DFT (r2SCAN) gives orthorhombic YTiAg$_{4}$ (Cmmm) (using the YScAg$_{4}$ cell parameters) a net magnetization of 0.21 μ_B/atom.

DFT-LDA predicts that Sc3CoIn2 (P4/mmm) has a net magnetization of 0.00 μ_B/atom.

hybrid DFT (HSE06) predicts that rhombohedral RuAlCl$_{6}$ (R$\bar{3}$m) (-2% [0001] uniaxial strain) (remark: not the ground state) has a net magnetization of 0.00 μ_B/atom.

vdW-DF-cx gives VMg3Se4 (P-43m) a net magnetization of 0.38 μ_B/atom.

Experiment gives VCo2Al (Fm-3m) a saturation moment per atom of 0.4875 μB. BLYP gives L21 VCo$_{2}$Al a net magnetization of 0.50 μ_B/atom.

LDA+U predicts that tetragonal GdOH (P4/nmm) has a net magnetization of 2.33 μ_B/atom.

rVV10 gives WVS3Te (P3m1) a net magnetization of 0.14 μ_B/atom.

TPSS predicts that tetragonal Hf$_{3}$VCN$_{3}$ (I4mm) (remark: not the ground state) has a net magnetization of 0.24 μ_B/atom.

DFT-LDA gives cubic HfRuCoSi (F$\bar{4}$3m) a net magnetization of 0.19 μ_B/atom.

r²SCAN+rVV10 gives tetragonal Fe$_{2}$Co (I4/mmm) (at a pressure of 4 GPa) a net magnetization of 2.46 μ_B/atom.

In experiments on unstrained CrCo2Al (Fm-3m), the saturation moment per atom is 0.388 μB (ground state). DFT-LDA predicts that CrCo2Al (Fm-3m) (+1% biaxial strain in the (001) plane) has a net magnetization of 0.75 μ_B/atom.

PBEsol+U predicts that orthorhombic SrCu$_{3}$O$_{4}$ (Cmmm) (-1.5% [010] uniaxial strain) has a net magnetization of 0.25 μ_B/atom.

r²SCAN+rVV10 predicts that Au2RuBr6 (R-3) (on the lattice of Ag2RuBr6) has a net magnetization of 0.22 μ_B/atom.

DFT (PBEsol) gives Fe2RhAu (C2/m) a net magnetization of 1.64 μ_B/atom.

optB88-vdW gives tetragonal Sc$_{3}$TiIn$_{4}$ (I4/mmm) (using the LuSc$_{3}$In$_{4}$ cell parameters) a net magnetization of 0.27 μ_B/atom.

rVV10+SOC gives VSn2S2Se4 (P3m1) a net magnetization of 0.12 μ_B/atom.

HSEsol predicts that Co5Li (P4/mmm) has a net magnetization of 1.53 μ_B/atom.

DFT (PBEsol) gives Mg2VTaN4 (P2/m) a net magnetization of 0.14 μ_B/atom.

optB88-vdW predicts that monoclinic Zr$_{4}$Cu$_{3}$PdAl$_{4}$ (P2/m) (remark: doubtful: a missing or small moment may come from starting with too little spin, or none) has a net magnetization of 0.00 μ_B/atom.

DFT (PBEsol) predicts that tetragonal Co$_{4}$Al$_{3}$GaGe$_{4}$ (I4mm) has a net magnetization of 0.14 μ_B/atom.

DFT (PBEsol) gives cubic ZrNi$_{2}$In (Fm$\bar{3}$m) (using the TiNi$_{2}$In cell parameters) a net magnetization of 0.00 μ_B/atom.

hybrid DFT (HSE06) predicts that tetragonal Ti$_{4}$CoAg (P4/mmm) has a net magnetization of 0.09 μ_B/atom.

DFT (r2SCAN) predicts that CoB (P63/mmc) (on the lattice of IrB) has a net magnetization of 0.00 μ_B/atom.

DFT-LDA predicts that Ni3N (P-6m2) (on the lattice of Mn3N) has a net magnetization of 0.11 μ_B/atom.